Simulation summary

BaMg2P2O8 (space group P-3); r2SCAN meta-GGA; V/N 15.2 Å3/atom
ordered LaTe0.5S0.5 (space group R-3m, rhombohedral); PET-OMat-S (machine-learned potential); V/N 29.5 Å3/atom
Ga3Fe13 (space group Amm2, orthorhombic), P = 5 GPa; PET-OMat-S (machine-learned potential); V/N 11.5 Å3/atom
thortveitite-type Mn2P2O7; DFT (PBEsol); V/N 11.4 Å3/atom [experiment: volume 11.45 Å³/atom (diffraction)]